Calculated properties

According to r2SCAN-L, hexagonal GaMo₄GeC₂ (space group P6̄m2, no. 187) has a cell volume per atom of 13.4 Å^3/atom.

At the r²SCAN level, orthorhombic Mo₅CrTa₆ (space group Immm, no. 71) shows a cell volume per atom of 16.3 Å^3/atom.

At the r2SCAN+rVV10 level, monoclinic C₄H₄Cl₂HgN₂O (space group P2₁/c, no. 14) (at 4.5 GPa) (remark: doubtful) shows an orientationally averaged effective hole mass (harmonic average) of 5.244 m0.

According to PBEsol, perovskite-type Mn4C (space group Pm-3m) (+1.2% uniaxial strain along [001]) (remark: doubtful) has a DOS near E_F (about ±0.2 eV) of 0.800 states/eV per atom, a spin polarization around the Fermi energy of 46.11 %, a largest atomic spin magnetic moment of 3.153 μ_B, a magnetocrystalline anisotropy energy (MAE, easy axis positive) of -0.006 meV per atom, a magnetocrystalline anisotropy energy density (positive for an easy axis) of -0.089 MJ/m³ and an orbital magnetic moment μ_L of the most magnetic species of 0.020 μ_B.

According to r2SCAN+rVV10, orthorhombic Sn₂IrMg (space group Cmcm, no. 63) (+3% uniaxial strain along [001]) has a calculated E_g of 0.00 eV.

According to PBEsol+DMFT, rhombohedral InMoMg₂O₆ (space group R3, no. 146) (-1% biaxial strain in the (0001) plane) has a largest long-lived d-shell local moment in the paramagnetic state of 0.835 μ_B and a highest instantaneous on-site magnetic moment of the d electrons of 1.627 μ_B.

According to PBEsol, trigonal Na₂O (space group P3̄m1, no. 164) has an E_f of -1.07 eV atom⁻¹. Experiment gives Na2O (anti-fluorite, Fm-3m) a formation enthalpy of -99.4 kcal/mol, or -1.44 eV/atom (298 K).

According to PBEsol, trigonal Al₂Co₃Mn (space group P3̄m1, no. 164) (+3% uniaxial strain along [0001], other dimensions held) has a mean nearest-neighbour (NN) spacing of 2.444 Å, a minimum first-shell coordination distance d_min of Co of 2.440 Å and a first-shell Co bond distance (max.) of 2.559 Å.

According to HSE06, MgAg2SnSe4 (space group I-42m) (-0.75% biaxial strain in the (110) plane) has a calculated E_g (direct) of 1.066 eV, a strain energy of 0.739 meV per atom and an average in-plane stress (tensile positive) of -0.554 GPa.

At the PBEsol level, rhombohedral WTe₂F (space group R3̄m, no. 166) shows an E_f of -0.29 eV atom⁻¹.

At the vdW-DF level, trigonal In₃Pt₂ (space group P3̄m1, no. 164) (-3% uniaxial strain along [11-20], other dimensions held) shows a DOS near E_F (about ±0.2 eV) of 0.245 states/eV per atom.

According to r²SCAN, U2RuGa8 (space group P4/mmm) (remark: not the ground state; doubtful) has a magnetization M of 0.45 μB/atom.

At the SevenNet-0 (machine-learned potential) level, tetragonal LaCaN (space group P4/nmm, no. 129) (remark: doubtful: it relaxed to a cell whose proportions differ from the given one's by over 8%) shows an E_f of -0.74 eV atom⁻¹.

According to PBEsol, orthorhombic IrCoLa (space group Imma, no. 74) (at 10 GPa) (remark: without LO-TO splitting) has a highest optical phonon frequency at Γ of 256 1/cm.

At the r²SCAN level, an ultrathin sheet of GaInSSe (remark: doubtful) shows an ionization potential of 5.72 eV.

According to LDA, hexagonal In₅FeY₃ (space group P6̄2m, no. 189) (remark: not the ground state) has a magnetization M of 0.14 μB/atom.

At the HSE06 level, tetragonal Zr₂TaHfGe₂ (space group P4mm, no. 99) shows an E_f of -0.47 eV atom⁻¹.

According to r²SCAN, tetragonal HfTi₃CN₃ (space group P4/mmm, no. 123) (+4.5% uniaxial strain along [110], other dimensions held) has a mean nearest-neighbour (NN) spacing of 2.190 Å, a minimum first-shell coordination distance d_min of Hf of 2.190 Å and a first-shell Hf bond distance (max.) of 2.216 Å.

According to PBEsol, tetragonal AgNiRhW (space group P4mm, no. 99) has an E_f of 0.27 eV atom⁻¹.

At the PET-OMat-S (machine-learned potential) level, triclinic ZnHgMg₂SeTe₃ (space group P1, no. 1) shows an E_f of -0.65 eV atom⁻¹.

At the r²SCAN level, orthorhombic AlCuTi₂ (space group Pmmm, no. 47) (+3% biaxial strain in the (001) plane) shows a DOS near E_F (about ±0.2 eV) of 0.750 states/eV per atom, a strain energy of 19.05 meV per atom and an average in-plane stress (tensile positive) of 6.717 GPa.

According to MVS, tetragonal Sn₂InPd₉ (space group P4/mmm, no. 123) has a reflectance at 589 nm of 69.58 %, a refractive index at a wavelength of 589 nm of 2.557, an optical constant k at λ = 589 nm of 4.579, a refractive index at a wavelength of 193 nm of 1.343 and an optical constant k at λ = 193 nm of 1.483.

According to r²SCAN, rhombohedral Pb₃Ge₆C (space group R3m, no. 160) (on the lattice of Sn3Ge6C) has a calculated E_g of 0.00 eV.

According to HSE06@PBE, orthorhombic ZrHfO₂Se₂ (space group Pmm2, no. 25) (at 2.5 GPa) has a calculated E_g (direct) of 1.836 eV.

According to r2SCAN+rVV10, triclinic C₁₅Bi₂O₁₅W₃ (space group P1̄, no. 2) (at 2 GPa) has a cell volume per atom of 14.9 Å^3/atom. Experimentally, C15Bi2O15W3 (P-1) at ambient pressure has a volume of 17.61 Å³/atom (diffraction).

According to rSCAN, tetragonal AlAuTa₂ (space group I4/mmm, no. 139) has an E_f of -0.25 eV atom⁻¹.

At the rev-vdW-DF2 level, monoclinic PtSn₃SSe₇ (space group Cm, no. 8) shows an E_f of -0.33 eV atom⁻¹.

According to WC, wurtz-stannite FeCu₂SiS₄ (spins up-up-down-down) (remark: doubtful) has an energy difference E − E(ferromagnetic start) of -37.69 meV per Fe atom.

According to PET-OMat-S (machine-learned potential), MgCu2In2S5 (space group P1) (P1 order) has a cell volume per atom of 22.1 Å^3/atom.

According to HSE06, cubic CoNaCs₂C₆N₆ (space group Fm3̄m, no. 225) (+1.2% biaxial strain in the (001) plane) (remark: doubtful) has an orientationally averaged effective hole mass (harmonic average) of 4.776 m0.

According to optPBE-vdW, monoclinic Pt₄CoNi₃ (space group C2/m, no. 12) has a magnetization M of 0.65 μB/atom.

According to LDA, monoclinic Si (space group C2/m, no. 12) has a lowest optical phonon frequency at Γ (imaginary shown as negative) of 80.53 1/cm.